## magnesium germanium nitride [I-42d]
DFT-HSE06 results
computed band gap: 3.96 eV
experiment: MgGeN2 (Pna21): band gap = 4.28 eV (film, optical transmittance)